With DFT-PBE, we obtain for EuGdAlO4 (I4mm) a formation energy per atom of -3.12 eV per atom.

Calculations on K3PO4 (I-42m, No. 121) with DFT-HSE06 yield a theoretical E_g of 5.38 eV.

Calculations on zinc-blende LiI with DFT-PBE yield a mean atomic volume of 33.4 A^3/atom. Experimentally, LiI (Fm-3m) has a volume of 27.00 Å³/atom (diffraction).

Calculations on RbVWO6 (Cc) (no spin) with DFT-r2SCAN yield a mean atomic volume of 14.7 A^3/atom.

With DFT-r2SCAN, we obtain for Hf4SnB4S (P-6m2, No. 187) a formation energy per atom of -1.04 eV per atom.

With r2SCAN+rVV10, we obtain for CdHfBr6 (P-31c, No. 163) a net magnetic moment μ of 0.00 μB per atom.

With DFT-r2SCAN, we obtain for HfCoC2 (P4/nmm, No. 129) a net magnetic moment μ of 0.00 μB per atom.

With DFT-HSE06, we obtain for Nb3SeI7 (P3m1) a theoretical minimum direct band gap of 1.18 eV.

With the Bethe-Salpeter equation (on r2SCAN's bands), we obtain for Ba2SrCl6 (P-62m, No. 189) (gap: HSE06) a Bethe-Salpeter binding energy E_b of the first singlet exciton of 0.618 eV and an exciton singlet–triplet splitting of 30.5 meV.

Calculations on KBr (P6_3/mmc, No. 194) with DFT-PBE yield a formation energy per atom of -1.73 eV per atom. Experimentally, KBr (NaCl type, Fm-3m) has a formation enthalpy of -93.7 kcal/mol (298 K).

Calculations on RhPS (Pca2_1, No. 29) with r2SCAN+rVV10 yield a mean atomic volume of 15.0 A^3/atom.

Calculations on Sr41Zn19 (P2/m, No. 10) with DFT-r2SCAN yield a formation energy per atom of -0.10 eV per atom.